Calculated properties

formula	symmetry	system	method	atomic volume [Å³/atom]	lab value
CaY2Al9	R-3m, no. 166	-	DFT-LDA	19	-
ordered IrGa0.75Al0.25	P4/mmm, no. 123	-	r2SCAN meta-GGA	14	-
Cs2BaCaZnSe4	Cm, no. 8	+1% biaxial strain in the (010) plane	BEEF-vdW	39	-
ScCu2GaO4	P-3m1, no. 164	at 4 GPa	DFT (PBEsol)	11	-
MgHg5Se4Te2	P3m1, no. 156	-	r2SCAN+SOC	31	-
BaScCuS3	Cmcm, no. 63	-	PET-MAD-S 1.6 (machine-learned potential)	21	-
TiPd7	Fm-3m, no. 225	+1.5% biaxial strain in the (001) plane	r2SCAN+SOC	15	-
Mg4GeSiO8	P3m1, no. 156	-	DFT (PBEsol)	11	-
zinc orthotitanate	Pbam, no. 55	-	DFT (PBEsol)	11	Zn2TiO4 (P4322): volume 10.81 Å³/atom (diffraction)
Rb2NaBeF6	Fm-3m, no. 225	-	HSE06 hybrid DFT	14	-
La3Zn	P4/mmm, no. 123	-	PET-OMat-S (machine-learned potential)	32	-
Mn3Pb	P63/mmc	-	DFT (PBEsol)	14	-
TaFePtPd	I-4m2, no. 119	-2% biaxial strain in the (001) plane	r2SCAN meta-GGA	15	-
γ-cesium lead triiodide	Pnma, no. 62	-0.5% biaxial strain in the (001) plane	r2SCAN meta-GGA	46	unstrained CsPbI3 (Pnma): volume 47.46 Å³/atom (295 K, diffraction)
Mg2YCo2	I4/mmm	-	DFT (PBEsol)	18	-
In4PbS3	I4/mmm, no. 139	-	r2SCAN meta-GGA	24	-
TaPO5	P4/nmm, no. 129	at 5 GPa	PET-OMAD-S (machine-learned potential)	12	TaPO5 (P21/c) at ambient pressure: volume 14.08 Å³/atom (diffraction)
CdI2-type germanium diiodide	-	-	r2SCAN+rVV10	36	GeI2 (P-6m2): volume 32.94 Å³/atom (diffraction)
HfNb3Si2C6	P3m1	-	SOGGA11	13	-
Ga3AlAs4	Amm2	-	DFT (PBEsol)	23	-
TiHf2	Cmmm	-	r2SCAN meta-GGA	21	-
Ag2Ga2SeSTe2	P1	-	SevenNet-0 (machine-learned potential)	28	-
MoRu3	Pmm2, no. 25	-	MACE-MPA-0 (machine-learned potential)	14	-
CuAt	F-43m, no. 216	-	DFT-LDA	29	-
PtCd5	P-6m2	-	r2SCAN meta-GGA	20	-
LiTaOsSi	F-43m, no. 216	-	PET-OMat-S+D3(BJ) (machine-learned potential)	14	-
TiNb2TaC4	Pmm2	-	r2SCAN meta-GGA	11	-
purple plague (AuAl2)	-	+1.2% biaxial strain in the (001) plane	r2SCAN meta-GGA	18	unstrained AuAl2 (Fm-3m): volume 18.00 Å³/atom (diffraction)
Sc2GaAlN4	P4/mmm, no. 123	at 7.5 GPa	PET-MAD-S 1.6 (machine-learned potential)	10	-
ordered RuGa0.5Al0.5	P4/mmm, no. 123	-	MACE-MPA-0 (machine-learned potential)	14	-
CsKYInCl6	R3	-	r2SCAN meta-GGA	34	-
YRuCu	Imma, no. 74	+2% biaxial strain in the (001) plane	PET-OMat-S (machine-learned potential)	17	-